- Co2HfSi2 in I4/mmm: RPBE+SOC average DOS within approximately ±0.2 eV of the Fermi level 0.526 states/eV per atom
- HfMoN2 in P3m1: DFT (PBE) crystallographic density D_x 11.38 g/cm3, average nearest-neighbour interatomic distance 2.210 angstrom, lattice parameter a 2.967 angstrom, unit-cell parameter c 11.57 angstrom, Hf-site bond length averaged over the 6 nearest neighbours 2.284 angstrom
- AlCl3 in C2/m, at 2 GPa: DFT (LDA) calculated band-gap energy 4.9 eV
- WO3 in P4/nmm, +1.5% uniaxial deformation along [001]: DFT (PBEsol) minimum optical phonon frequency ω_min at the Γ point (imaginary modes negative) -129.2 1/cm
- HfZrTa2S8 in P2/m: PET-OMAD-S (machine-learned potential) (remark: doubtful: it includes the strain energy of another functional's geometry) ΔE_f -1.3 eV per atom
- MnC2O6 in P2_1/c: r2SCAN+D3(BJ) largest local spin magnetic moment μ_spin 2.999 Bohr magnetons
- 1T-HfS2: PBE0 calculated band-gap energy 2.5 eV [observed: band gap = 1.96 eV (n-type)]
- MnVAsSb in P3m1, at 4 GPa: DFT (PBE) calculated band-gap energy 0.0 eV
- CsCl-type VMn: DFT (PBE) average DOS within approximately ±0.2 eV of the Fermi level 0.362 states/eV per atom, average electron speed at the Fermi level 4.943 10⁵ m/s, Drude plasma energy ħω_p averaged over directions 4.706 eV, ⟨ρλ⟩ (orientational average) 13.44 10⁻¹⁶ Ω m²
- Cs3BrI2 in C2/m, +2% biaxial strain parallel to (010): DFT (PBEsol) average volume per atom 45 Å³ per atom
- PtFe in Pm-3m: PET-OMat-S (machine-learned potential) (remark: not the ground state) average volume per atom 14 Å³ per atom [observed: PtFe (P4/mmm): volume = 13.70 Å³/atom (diffraction)]
- Na4SeSO8 in F222, -2.4% uniaxial deformation along [100]: optB86b-vdW calculated band-gap energy 4.0 eV
- Sn2ZrTiO6 in Pmm2, -1.5% uniaxial deformation along [010]: rev-vdW-DF2 (remark: doubtful) hole eff. mass (directional harmonic avg.) 0.487 mₑ
- AgTl4 in Im-3m, at 2 GPa: MACE-MPA-0 (machine-learned potential) average volume per atom 31 Å³ per atom
- Sc3V3N8 in P-6: DFT (PBEsol) average volume per atom 14 Å³ per atom
- Cr3Si in Fm-3m: revPBE (remark: doubtful) magnetic moment 0.5 μB/atom
- defect chalcopyrite MnGa2S4, ferromagnetic: hybrid DFT (HSE06) magnetic moment 0.7 μB/atom
- ZrVO4 in Pmc2_1: DFT (PBEsol) magnetic moment 0.2 μB/atom
- Nb8AsP7 in C2: DFT (PBE) shortest As–X distance (X in the first shell) 2.574 angstrom, d_max from As to its first coordination shell 2.605 angstrom
- Ac2ZnSn in Fm-3m, -0.5% biaxial strain parallel to (001): DFT (PBEsol) average DOS within approximately ±0.2 eV of the Fermi level 0.874 states/eV per atom, average electron speed at the Fermi level 3.716 10⁵ m/s, strain energy 0.206 meV/atom, average in-plane stress (tensile positive) -0.216 GPa
- LiSbOS in R3m: DFT (PBE) calculated band-gap energy 1.5 eV
- AlB3N4 in Pmm2: SevenNet-0 (machine-learned potential) (remark: doubtful: it includes the strain energy of another functional's geometry) ΔE_f -0.9 eV per atom
- In2CO in P-6m2: MACE-MPA-0 (machine-learned potential) ΔE_f -0.1 eV per atom
- RuVO4 in Cmmm: SevenNet-0 (machine-learned potential) (remark: doubtful: it relaxed to a cell whose proportions differ from the given one's by over 8%; without LO-TO splitting) highest Γ-point phonon frequency 619 1/cm